* Sr2Nb2S7 (Cmc21): MACE-MPA-0 (machine-learned potential) (remark: doubtful: it relaxed to a cell whose proportions differ from the given one's by over 8%; without LO-TO splitting) top optical phonon 459 cm-1
* SrCoSi (P4/nmm, tetragonal): GGA-PBEsol (remark: without LO-TO splitting) top optical phonon 399 cm-1
* Ca3ZnAl3Sn2 (P-62m): GGA-PBEsol (remark: without LO-TO splitting) top optical phonon 270 cm-1
* BeSe (P42/mnm, tetragonal): PET-MAD-S 1.6 (machine-learned potential) (remark: without LO-TO splitting) top optical phonon 567 cm-1; vs experiment: BeSe (F-43m): highest zone-centre phonon 501 cm⁻¹ (film, Raman scattering)
* CsKSe (P4/nmm): PET-OMAD-S+D3(BJ) (machine-learned potential) (remark: without LO-TO splitting) top optical phonon 161 cm-1
* Co2N (Pnnm, orthorhombic): PET-OMat-S (machine-learned potential) (remark: without LO-TO splitting) top optical phonon 630 cm-1
* Ti2Sn (P63/mmc, hexagonal), P = 4 GPa: HSE (remark: without LO-TO splitting) top optical phonon 309 cm-1
* NbVW (I4mm, tetragonal): r²SCAN (remark: without LO-TO splitting) top optical phonon 264 cm-1
* Zn4TeSe3 (Pm-3m): GGA-PBEsol (remark: without LO-TO splitting) top optical phonon 199 cm-1
* In2NP (P3m1, trigonal), under biaxial strain of -0.75% in the (0001) plane: SevenNet-0+D3(BJ) (machine-learned potential) (remark: without LO-TO splitting) top optical phonon 476 cm-1
* 1T-NbSe2 (P-3m1), +1.5% uniaxial strain along [1-100]: r2SCAN+D3(BJ) (remark: without LO-TO splitting) top optical phonon 308 cm-1
* In2Sb2S3Se3 (R3m, rhombohedral), same cell size and shape as Bi2Sb2S3Se3: HSE06+D3(BJ) (remark: without LO-TO splitting) top optical phonon 275 cm-1
* B1 InP: GFN1-xTB (tight binding) (remark: without LO-TO splitting) top optical phonon 237 cm-1; vs experiment: InP (zinc blende, F-43m): highest zone-centre phonon 305 cm⁻¹ (single crystal, 300 K, Raman scattering)
* In6Al2O (Fm-3m, cubic): r²SCAN (remark: without LO-TO splitting) top optical phonon 195 cm-1
* TlO3Cl (R3m, rhombohedral): GGA-PBEsol (remark: without LO-TO splitting) top optical phonon 887 cm-1
* AgYTe2 (R3m, rhombohedral): HSE03 (remark: without LO-TO splitting) top optical phonon 212 cm-1
* tetragonal LaVO4 (I41/amd), +2% uniaxial strain along [001]: GGA-PBEsol (remark: without LO-TO splitting) top optical phonon 865 cm-1; vs experiment: unstrained LaVO4 (monoclinic monazite, P21/c): highest zone-centre phonon 874.1 cm⁻¹ (powder, 300 K, Raman spectroscopy)
* Ga4AlP2As3 (R3m, rhombohedral), (0001) biaxial strain, ε_∥ = +3%, ε_⊥ = 0: SevenNet-l3i5 (machine-learned potential) (remark: without LO-TO splitting) top optical phonon 355 cm-1
* B7NP6 (I-4m2, tetragonal): r²SCAN (remark: without LO-TO splitting) top optical phonon 878 cm-1
* BeCd3TeS3 (R3m), on the lattice of BeHg3TeS3: GGA-PBEsol (remark: without LO-TO splitting) top optical phonon 453 cm-1
* GaB3Sb2As2 (Cm, monoclinic), ε_[010] = -1%, uniaxial: PET-OMAD-S (machine-learned potential) (remark: without LO-TO splitting) top optical phonon 627 cm-1
* MgSiO3 post-perovskite, ε_[010] = -1%, uniaxial: r²SCAN (remark: without LO-TO splitting) top optical phonon 829 cm-1; vs experiment: unstrained MgSiO3 (R-3): highest zone-centre phonon 802 cm⁻¹ (powder, 293 K, Raman spectroscopy)
* MgSbSe2I (C2/m, monoclinic), ε_[100] = -0.8%, uniaxial: GGA-PBEsol (remark: without LO-TO splitting) top optical phonon 272 cm-1
* BC8 Si, P = 3 GPa: GGA-PBEsol (remark: without LO-TO splitting) top optical phonon 480 cm-1; vs experiment: Si (Fd-3m) at ambient pressure: highest zone-centre phonon 520 cm⁻¹ (Raman scattering)
* dry ice (CO2), P = 2 GPa: r2SCAN+D3(BJ) (remark: without LO-TO splitting) top optical phonon 2406 cm-1; vs experiment: CO2 (alpha-CO2 (cubic), Pa-3): highest zone-centre phonon 2344 cm⁻¹ (film, 65 K, infrared transmission spectroscopy)
* w-BN (P63mc), +2.25% shear strain between [11-20] and [1-100]: PET-OMat-S (machine-learned potential) (remark: without LO-TO splitting) top optical phonon 1114 cm-1; vs experiment: unstrained BN (hexagonal, AA' stacking, P63/mmc): highest zone-centre phonon 1366 cm⁻¹ (Raman spectroscopy)
* Cu2InGaTe4 (I-4, tetragonal): GGA-PBEsol (remark: without LO-TO splitting) top optical phonon 269 cm-1
* In2AlP2As (I-4m2, tetragonal), under biaxial strain of +1.6% in the (001) plane: r²SCAN (remark: without LO-TO splitting) top optical phonon 389 cm-1
* ordered Ta0.5Nb0.5As2 (Cm, monoclinic), ε_[001] = -1.5%, uniaxial: GAM (remark: without LO-TO splitting) top optical phonon 283 cm-1
* BaRuNiO6 (P312, trigonal): MACE-MPA-0 (machine-learned potential) (remark: without LO-TO splitting) top optical phonon 625 cm-1
* HfZrTiN2 (R3m, rhombohedral): PET-OMAD-S (machine-learned potential) (remark: without LO-TO splitting) top optical phonon 528 cm-1
* Cd2Hg3S3Se2 (Imm2, orthorhombic), under biaxial strain of -2.4% in the (001) plane: GGA-PBEsol (remark: without LO-TO splitting) top optical phonon 275 cm-1